{"formula": "InTe", "sg": "Fm-3m, cubic", "case": "at 6 GPa", "xc": "DFT (PBEsol)", "bulk resistivity at room temperature [uOhm cm]": 11}
{"formula": "body-centered cubic Mo", "xc": "DFT (r2SCAN)", "bulk resistivity at room temperature [uOhm cm]": 5, "observed": "resistivity = 5.2 μΩ cm (293 K)"}
{"formula": "TiW2", "sg": "P-3m1, trigonal", "xc": "DFT (PBEsol)", "bulk resistivity at room temperature [uOhm cm]": 14}
{"formula": "rock-salt YAs", "sg": "Fm-3m", "xc": "DFT (PBEsol)", "bulk resistivity at room temperature [uOhm cm]": 20}
{"formula": "Hf", "sg": "P6/mmm", "xc": "DFT (r2SCAN)", "bulk resistivity at room temperature [uOhm cm]": 36, "observed": "Hf (P63/mmc): resistivity = 35.5 μΩ cm (293 K)"}
{"formula": "ordered Ti0.5Hf0.5C", "sg": "P4/mmm, tetragonal", "xc": "DFT (PBEsol)", "bulk resistivity at room temperature [uOhm cm]": 18}
{"formula": "alpha-Ta", "xc": "DFT (PBEsol)", "bulk resistivity at room temperature [uOhm cm]": 12, "observed": "resistivity = 12.3 μΩ cm (298 K, electrical conductivity)"}
{"formula": "fcc Ag", "case": "at 10 GPa", "xc": "DFT (PBEsol)", "bulk resistivity at room temperature [uOhm cm]": 1, "observed": "Ag (fcc, Fm-3m) at ambient pressure: resistivity = 1.6 μΩ cm (293 K)"}
{"formula": "Pt", "sg": "Fm-3m", "xc": "DFT (PBEsol)", "bulk resistivity at room temperature [uOhm cm]": 8, "observed": "resistivity = 10 μΩ cm (293 K)"}
{"formula": "body-centered cubic Na", "case": "under biaxial strain of -0.5% in the (110) plane", "xc": "DFT (PBEsol)", "bulk resistivity at room temperature [uOhm cm]": 4, "observed": "unstrained Na (bcc, Im-3m): resistivity = 4.75 μΩ cm"}
{"formula": "TaTiAl2", "sg": "P4/mmm, tetragonal", "case": "superlattice with 2/2 periodicity", "xc": "DFT (PBEsol)", "bulk resistivity at room temperature [uOhm cm]": 25}
{"formula": "rock-salt LaS", "case": "under biaxial strain of +2% in the (001) plane", "xc": "DFT (r2SCAN)", "bulk resistivity at room temperature [uOhm cm]": 20, "observed": "unstrained LaS (Fm-3m): resistivity = 25 μΩ cm (295 K)"}